Calculated properties

r2SCAN gives ordered In0.5Ga0.5P0.5Sb0.5 (space group R3m) (+1.2% uniaxial strain parallel to [0001]) a minimum optical phonon frequency ω_min at the Γ point (imaginary modes negative) of 35.39 cm⁻¹. r2SCAN gives Rb2NaAgTiSe4 (space group C222) a conduction-band effective mass of 1.39 mₑ. PBEsol predicts that the iron aluminum boride Fe2AlB2 (space group Cmmm) has a net spin moment of 0.47 μB/atom. Experiment gives it a saturation moment per atom of 0.5 μB (orthorhombic AlFe2B2 type, powder, SQUID magnetometry). r2SCAN gives KAcSeTe (space group R3m) a low-frequency dielectric constant of 11.1. PET-OMat-S (machine-learned potential) gives the zirconium hafnium niobium nitride ZrHfNbN3 (space group P3m1) (biaxial ε_∥ = -1.5%, (0001) plane) a strain energy per atom of 5.046 meV atom⁻¹ and an average in-plane normal stress (+ tensile, − compressive) of -4.560 GPa. HSE06 gives the tin vanadium germanide SnVGe2 (space group Pmc21) (constrained to the SnSiGe2 lattice) a net spin moment of 0.60 μB/atom. PBEsol predicts that YBiS3 (space group P21/m) (remark: doubtful) has a direction-averaged optical dielectric constant of 10.16 and a direction-averaged n(0) of 3.187. PBEsol gives NbNi3Si4 (space group R3) (remark: without LO-TO splitting) a top zone-centre optical mode of 426 cm⁻¹. r2SCAN predicts that the radium strontium oxide Ra4SrO5 (space group I4/m) (constrained to the Ba4SrO5 lattice) has an average distance from each atom to its closest neighbor of 2.622 Å and a mean distance between the radium site and the 6 closest atoms of 2.775 Å. PBEsol gives Mg3ZnCd (space group Imm2) a D(E) averaged from about 0.2 eV below to about 0.2 eV above E_F of 0.309 states/eV per atom. r2SCAN+SOC predicts that the copper mercury indium telluride CuHg2InTe4 (space group Cm) has a cell volume per atom of 32.6 Å³ per atom. MACE-MPA-0 (machine-learned potential) predicts that Ca2SnSe2S (space group Imm2) has a minimum optical phonon frequency ω_min at the Γ point (imaginary modes negative) of 33.90 cm⁻¹. rVV10 gives ordered In0.5Ga0.5Se0.5Te0.5 (space group P3m1) a cell volume per atom of 31.3 Å³ per atom. PBEsol gives orthorhombic perovskite bismuth indate (space group Pna21) (ε_biax = +2.4% in the (001) plane, all other strains zero) (remark: without LO-TO splitting) a top zone-centre optical mode of 536 cm⁻¹. HSE06 gives ordered Ba2In1.5Ga1.5Si (space group Imm2) a D(E) averaged from about 0.4 eV below to about 0.4 eV above E_F of 0.401 states/eV per atom. PET-OMat-S (machine-learned potential) gives K4CdBi2 (space group R-3m) a formation energy from the elements of -0.36 eV per atom. vdW-DF-cx+U gives the Eu-Ag-Bi compound EuAgBi (space group P63mc) a cell volume per atom of 27.3 Å³ per atom. In experiments on EuAgBi (P63/mmc), the volume is 27.94 Å³/atom (diffraction). PET-OMat-S (machine-learned potential) gives Co3Ag2Al (space group C2/m) a cell volume per atom of 13.8 Å³ per atom. optB88-vdW predicts that Ti2Tl (space group I4/mmm) has a cell volume per atom of 18.8 Å³ per atom. PBEsol predicts that the niobium cobalt nickel silicide Nb2Co3NiSi4 (space group C222) has a density ρ of 7.076 g/cc, an average distance from each atom to its closest neighbor of 2.315 Å, a lattice constant a of 5.054 Å, a cell parameter along the b axis of 9.801 Å, a lattice parameter c of 5.057 Å and a mean interatomic distance between nickel and its 4 nearest neighbouring atoms of 2.220 Å. Stillinger-Weber (force field) predicts that zinc selenide (ZnSe) (pressure: 0.5 GPa) (remark: without LO-TO splitting) has a top zone-centre optical mode of 340 cm⁻¹. In experiments on ZnSe (zinc blende, F-43m) at ambient pressure, the highest zone-centre phonon is 205 cm⁻¹ (powder, 300 K, Raman scattering). PET-MAD-S 1.6 (machine-learned potential) gives ordered CsMgP0.5As0.5 (space group P4mm) a bulk modulus B_0 of 22 GPa. PBEsol gives strontium carbonate (SrCO3) (space group R3m) (-0.75% uniaxial strain parallel to [0001]) (remark: without LO-TO splitting) a top zone-centre optical mode of 1428 cm⁻¹. In experiments on unstrained SrCO3 (Pnma), the highest zone-centre phonon is 1546 cm⁻¹ (298 K, Raman spectroscopy). r2SCAN gives Ca2SeH2 (space group I4/mmm) a harmonic average of the effective mass of holes over crystal directions of 0.716 mₑ.